Simulation summary

When Fe$_{16}$Al$_{6}$GeO$_{32}$ (space group P1, No. 1) is calculated with hybrid DFT (HSE06), the computed least direct gap is 1.10 eV.
We ran r2SCAN+U on copper(II) oxysulfate (Cu$_{2}$O(SO$_{4}$)) (space group I4$_{1}$/amd, No. 141) and found that its volume is 10.9 Å³/atom. In the lab, Cu2O(SO4) (C2/m) shows a volume of 11.94 Å³/atom (diffraction).
When WSi (space group P2$_{1}$3, No. 198) is calculated with DFT (r2SCAN), the net moment is 0.00 μB/atom.
We ran DFT (PBEsol) on Ti2Co3CuGa2 (space group Pn-3m) and found that its shear modulus is 77 GPa and its Young's modulus is 204 GPa.
We ran G0W0 with the Bethe-Salpeter equation (from r2SCAN) on H2Si2O3 (space group P321) and found that its energy of the lowest direct exciton by G0W0 and the Bethe-Salpeter equation is 8.85 eV and its computed binding energy of the exciton that the optical gap counts is 2.22 eV.
We ran DFT (r2SCAN) on the (001) facet of MnPt$_{4}$Ag (space group P4/mmm, No. 123) and found that its surface energy is 1.36 J/m2.
We ran hybrid DFT (HSE06) on LiSbN$_{2}$ (space group R$\bar{3}$m, No. 166) and found that its computed band gap is 3.31 eV.
We ran DFT (r2SCAN) on Rb$_{8}$Sr$_{6}$Lu$_{6}$SnTe$_{7}$O$_{42}$ (space group P$\bar{1}$, No. 2) and found that its energy of formation is -2.37 eV/atom.
When the (101) facet of TiCrGe (space group Pnma, No. 62) is calculated with DFT (r2SCAN), the surface energy is 1.90 J/m2.
When Ca$_{2}$RuO$_{5}$ (space group P2$_{1}$/c, No. 14) is calculated with DFT (r2SCAN), the energy of formation is -2.16 eV/atom.
When copper monoxide (CuO) (space group P4$_{2}$/mmc, No. 131) is calculated with a test of r2SCAN's magnetic order (no splitting calculated), the mean altermagnetic splitting in HSE06 is 0.000 eV.
When Mn$_{3}$Sn (space group Pm$\bar{3}$m, No. 221) is calculated with DFT (r2SCAN), the density is 6.94 g/cm³, the energy above competing phases is -18 meV/atom, the cohesive energy is 3.29 eV/atom and the states at Fermi level is 0.51 per eV per atom.